Calculated properties

1. MnAgPO<sub>4</sub> (P-1), Si-on-P substitution (site 1 of 2), site fraction 1/4: DFT (r2SCAN) unit-cell parameter a 5.679 Å, lattice parameter b 6.590 Å, unit-cell parameter c 9.621 Å, average bond length at the dopant site (4 nearest neighbors) 1.641 Å, ΔV/V (per-atom volumes) -1.809 %
2. Al<sub>2</sub>CuIr (P4/mmm), (110) surface plane, 12.6 Å thick: DFT (PBEsol) average nearest-neighbor distance 2.528 Å, slab thickness between the outermost nuclei 10.86 Å, separation of the closest pair of atoms 2.469 Å
3. Nb<sub>2</sub>AsP (Imm2), (100) surface plane, 10.1 Å thick: DFT (PBE) density of states N(E) averaged over approximately E<sub>F</sub> ± 0.2 eV 0.590 states/eV per atom
4. alpha-SnO (P4/nmm), neutral H interstitial, 32 atoms per supercell: PBE+D3(BJ) density of states N(E) averaged over approximately E<sub>F</sub> ± 0.4 eV 0.074 states/eV per atom
5. Ga3Al2Sb5 (I-4m2): DFT (PBE) unit-cell parameter a 4.407 Å, unit-cell parameter c 31.01 Å, calculated density 4.809 g/cm3, average nearest-neighbor distance 2.694 Å, separation of the closest pair of atoms 2.691 Å
6. WN (P6<sub>3</sub>mc), (10-10) surface plane, 10.0 Å thick: DFT (PBE) density of states N(E) averaged over approximately E<sub>F</sub> ± 0.4 eV 0.601 states/eV per atom
7. NbMoS<sub>2</sub>Se<sub>2</sub> (P-6m2): vdW-DF-cx density of states N(E) averaged over approximately E<sub>F</sub> ± 0.4 eV 0.403 states/eV per atom
8. PtS<sub>2</sub> (P-3m1), two-dimensional crystal, layer count 4: PBE+D3(BJ) calculated band gap 0.44 eV; vs experiment: PtS2 (1T layered, P-3m1): band gap 1.03 eV (few layers, film, 3.8 nm, 77 K, STS)
9. SnSi<sub>2</sub>CGe<sub>2</sub> (Imm2), (100) surface plane, 5.8 Å thick: rev-vdW-DF2 (remark: doubtful: it includes the strain energy of another functional's geometry) surface formation energy 1.21 J/m²
10. LiAg (P4/mmm): DFT (PBEsol) density of states N(E) averaged over approximately E<sub>F</sub> ± 0.4 eV 0.303 states/eV per atom, free-carrier plasma energy averaged over all directions 7.658 eV, free-carrier plasma energy in the ab plane 7.674 eV, ħω_p,c 7.626 eV, bulk resistivity × MFP, directional mean 9.457 10⁻¹⁶ Ω m², basal-plane ρλ 9.406 10⁻¹⁶ Ω m²
11. CSi<sub>7</sub> (Cm), (010) surface plane, 9.1 Å thick: WC density of states N(E) averaged over approximately E<sub>F</sub> ± 0.2 eV 0.287 states/eV per atom
12. monoclinic InSe (C2/m), sheet, 3 layers: PBE+D3(BJ) ionization potential 5.46 eV
13. GaInSc<sub>2</sub>O<sub>6</sub> (R3): DFT (r2SCAN) unit-cell parameter a 5.301 Å, unit-cell parameter c 14.21 Å
14. MoP<sub>2</sub> (Cmc2<sub>1</sub>), (010) surface plane, 11.2 Å thick: DFT (PBEsol) density of states N(E) averaged over approximately E<sub>F</sub> ± 0.2 eV 0.263 states/eV per atom
15. Ti2Se3S, sheet: DFT (r2SCAN) ionization potential 6.48 eV
16. zinc-blende GaAs (F-43m): WC calculated lowest direct bandgap 0.416 eV; vs experiment: band gap 1.43 eV (sphalerite, at Γ)